Formula, Space group, experiment, Method, Remark, Maximum zone-center phonon frequency (no LO-TO splitting) [cm^-1]
monoclinic ordered Sb2S0.5Te2.5, "Cm, no. 8", -, SevenNet-0+D3(BJ) (machine-learned potential), without LO-TO splitting, 207
tetragonal Hf-Ag-Cu compound Hf2AgCu, "P4mm, no. 99", -, PBEsol, without LO-TO splitting, 173
cubic Zr-Nb-Mn compound ZrNbMn2, "Fm-3m, no. 225", -, SevenNet-l3i5 (machine-learned potential), without LO-TO splitting, 191
trigonal ordered Cs1.5Rb1.5Bi, "P3m1, no. 156", -, PBEsol, without LO-TO splitting, 80
Mg2MnCl6, C2/m, -, rVV10, without LO-TO splitting, 326
rhombohedral strontium nickel silicide (SrNiSi2), "R3m, no. 160", -, PET-OMat-S (machine-learned potential), without LO-TO splitting, 336
trigonal cesium lead thallium bromide (CsPbTlBr6), "P312, no. 149", -, PBEsol, without LO-TO splitting, 146
orthorhombic Mn-Fe-Co compound Mn3Fe2Co, "Cmm2, no. 35", -, MACE-MPA-0 (machine-learned potential), without LO-TO splitting, 217
monoclinic Sn2Pb3Se2Te3, "C2/m, no. 12", -, PET-OMAD-S (machine-learned potential), without LO-TO splitting, 120
orthorhombic ordered PtGe0.5Si0.5, "Pmc21, no. 26", -, PBEsol, without LO-TO splitting, 382
rhombohedral Sr-Mg-Ag-Zn compound SrMgAgZn, "R3m, no. 160", -, PET-MAD-S 1.6 (machine-learned potential), without LO-TO splitting, 260
orthorhombic CsCNSe, "Pnma, no. 62", "highest zone-centre phonon = 2057 cm⁻¹ (powder, Raman)", MACE-MPA-0 (machine-learned potential), without LO-TO splitting, 2067
trigonal Ta-Mo compound TaMo5, "P-3m1, no. 164", -, PET-MAD-S 1.6 (machine-learned potential), without LO-TO splitting, 200
HfZrS2Te2, Cm, -, rVV10, without LO-TO splitting, 294
tetragonal Sc-Mn-Ni compound Sc3MnNi2, "P4/mmm, no. 123", -, PBEsol, without LO-TO splitting, 280
tetragonal CuSr2O2ClI, "I4mm, no. 107", -, SevenNet-l3i5 (machine-learned potential), without LO-TO splitting, 449
tetragonal Ta-Pd compound TaPd2, "I4/mmm, no. 139", -, PBEsol, without LO-TO splitting, 218
Ca2Sc2Sb2P, I4/mmm, -, MACE-MPA-0 (machine-learned potential), without LO-TO splitting, 476
tetragonal V-Mn-Co compound V3Mn2Co, "P4/mmm, no. 123", -, SevenNet-0 (machine-learned potential), without LO-TO splitting, 267
tetragonal lanthanum cobalt arsenide (LaCoAs2), "P4/nmm, no. 129", -, PBEsol, without LO-TO splitting, 273
trigonal NaGeBiTe3, "P3m1, no. 156", -, PBEsol, without LO-TO splitting, 163
trigonal Mg-Ir-Pd compound Mg6IrPd2, "P-3m1, no. 164", -, SevenNet-l3i5 (machine-learned potential), without LO-TO splitting, 305
tetragonal lanthanum rhodium aluminum germanide (La2RhAl4Ge2), "I4/mmm, no. 139", -, PET-OMAD-S (machine-learned potential), without LO-TO splitting, 358
monoclinic Pt-Pd-Au compound PtPd6Au2, "C2/m, no. 12", -, EAM (force field), without LO-TO splitting, 192